Computed values

At the vdW-DF2 level, L12 CoPt3 shows a Co spin moment of 2.07 μ_B and a Pt spin moment of 0.32 μ_B. In experiments on it, the ordered moment is 1.64 μB (Cu3Au type, for Co, atomically ordered) and the ordered moment is 0.26 μB (for Pt, polarized neutron diffraction).

According to revTPSS, geikielite (magnesium metatitanate) [#148] has a V/N of 10 Å³/atom. Experimentally, it has a volume of 10.25 Å³/atom (diffraction).

According to HSE06+D3, weissbergite (thallium antimony sulfide) has a calculated smallest direct gap of 1.69 eV. As measured, TlSbS2 (P-1) has a smallest direct gap of 1.69 eV (300 K, reflectivity).

At the revPBE level, EuCdGeSe4 [Ama2] shows a unit-cell parameter a of 11.023 Å, a unit-cell parameter b of 10.918 Å and a lattice constant c of 6.818 Å. Experiment gives EuCdGeSe4 (Ama2) a = 10.752, b = 10.627, c = 6.674 Å (293 K, X-ray diffraction, on the paper's own axes).

According to HSEsol, magnesium tetraboride [#62] has a unit-cell parameter a of 5.421 Å, a unit-cell parameter b of 4.361 Å and a lattice constant c of 7.404 Å. Experiment gives it a = 5.464, b = 4.428, c = 7.472 Å (diffraction, on the paper's own axes).

According to HSE06, brownmillerite-type dicalcium ferrite (remark: in its own antiferromagnetic order) has a magnetic moment of 0.0 μB per atom.

At the optB86b-vdW level, Tl-2212 (Tl2212) shows a V/N of 15 Å³/atom. In experiments on it, the volume is 14.52 Å³/atom (diffraction).

At the r2SCAN level, inverse spinel magnesium indium sulfide [#74] shows a formation enthalpy of -1.0 eV/atom.

At the r2SCANh level, Li2MoO3(TeO3) [#14] shows a formation enthalpy of -1.9 eV/atom.

At the r2SCANh level, L21 Fe2MnSi shows a formation enthalpy of 0.0 eV/atom.

According to LAK, B2 TmCd has a unit-cell parameter a of 3.745 Å. In the lab, it shows a = 3.66 Å.

At the r2SCAN+D4 level, La5Ge3 [#193] shows a La spin moment of 0.15 μ_B.